ordered ZnTe0.25Se0.75 (space group No. 215)
functional: GGA-PBE
unit-cell edge length a: 5.851 Å

AlGa2InP4 (space group No. 6)
functional: HSE03
remark: doubtful: it includes the strain energy of another functional's geometry
mixing energy relative to Ga3AlP4 and In3AlP4 in the Amm2 structure: 17.54 meV per atom

HfTaNbC3 (space group Imm2), (010) surface, 9.0 Å film
functional: GGA-PBEsol
vacuum work function: 3.52 eV

C54 TiSi2 (space group Fddd), (010) surface, 10.3 Å film
functional: GGA-PBE
surface energy σ: 1.90 J/m^2

ZrHfSi2O8 (space group No. 119), B dopant on a Si site (BSi) (site 2 of 2), 1-in-8 replacement
functional: GGA-PBEsol
remark: doubtful
substitution energy: 3.81 eV

(110) NaCl-type BaTe surface, t_film = 12.5 Å
functional: HSE
VBM depth below vacuum: 4.32 eV
observed: BaTe (cubic, Fm-3m): ionisation energy 4.8 eV (298 K, photoelectric threshold)

hcp La (space group P63/mmc), (10-10) surface, 9.5 Å film
functional: GGA-PBE
near-Fermi-level density of states (DOS, window half-width ≈ 0.2 eV): 1.879 states/eV per atom

NaGeTaO5 (space group No. 15), neutral missing O atom (VO) (next to 1 Ge and 1 Ta), 32-atom supercell, referenced to the pure elements
functional: SevenNet-0 (machine-learned potential)
formation enthalpy: 3.66 eV

(11-20) Cd3MgSe2Te2 surface (space group No. 156), t_film = 9.0 Å
functional: GGA-PBE
surface energy σ: 0.19 J/m^2

TiHfN2Cl2 (space group No. 11), isolated sheet, 2 layers thick
functional: PBE+D3(BJ)
energy of cleavage: 0.26 J/m^2

ZrSSe (space group No. 156), Cl dopant on a Se site (ClSe), 1-in-9 replacement
functional: r2SCAN+D3(BJ)-ATM
substitution energy: -0.72 eV

TiCoPt2Al2 (space group Amm2), W substituting for Ti, 1 in 6
functional: GGA-PBE
unit-cell edge length a: 3.975 Å
lattice constant b: 3.878 Å
cell parameter along the c axis: 11.14 Å
average distance from the impurity site to the 12 nearest atoms: 2.760 Å
ΔV_atom/V_atom: 0.134 %

ordered In0.5Ga0.5N (space group No. 156), Si dopant on a N site (SiN) (site 3 of 6), 1-in-18 replacement
functional: PET-OMat-S (machine-learned potential)
substitution energy: 3.34 eV

RuAsP (space group No. 31)
functional: GGA-PBEsol
shear sound speed (polycrystalline): 4.159 km/s
Debye temperature derived from elastic moduli: 550.2 K

GeSiO4 (space group C2221), (110) surface, 15.2 Å film
functional: HSE
theoretical direct gap E_g,dir: 5.859 eV

ordered AlP0.5As0.5 (space group No. 156)
functional: LDA
theoretical direct gap E_g,dir: 1.897 eV

CuNi, slab model of the (001) surface, ~8 Å thick ({311} of the parent cubic lattice), outermost Cu replaced by Mn
functional: LDA
near-Fermi-level density of states (DOS, window half-width ≈ 0.2 eV): 1.129 states/eV per atom
spin polarization near the Fermi level: 0.53 %
max. atomic spin moment m_s: 3.071 Bohr magnetons

Cu3Al (space group Pmmn), (100) surface, 6.3 Å film
functional: LDA
vacuum work function: 5.04 eV

BiGaCu2 (space group No. 187)
functional: SevenNet-l3i5 (machine-learned potential)
B_0: 77 GPa

ordered MgS0.75Te0.25 (space group No. 6)
functional: GGA-PBEsol
E_form: -1.26 eV atom⁻¹

(10-10) 2H-ZnS surface, t_film = 6.6 Å
functional: r²SCAN
E_vac − E_CBM: 3.30 eV
observed: ZnS (phase not stated): electron affinity 3.9 eV (300 K)

(111) Cs2TeI6 surface (space group No. 225), t_film = 20.1 Å
functional: LDA
remark: doubtful: it includes the strain energy of another functional's geometry
surface energy σ: 0.10 J/m^2

(110) zinc-blende InP surface, t_film = 6.3 Å
functional: PET-OMAD-S (machine-learned potential)
surface energy σ: 0.73 J/m^2
observed: surface energy 0.86 J/m² ((110) face, fracture surface energy)

wurtzite GaN
functional: GGA-PBE
E_form: -0.40 eV atom⁻¹
observed: formation enthalpy -100 kJ/mol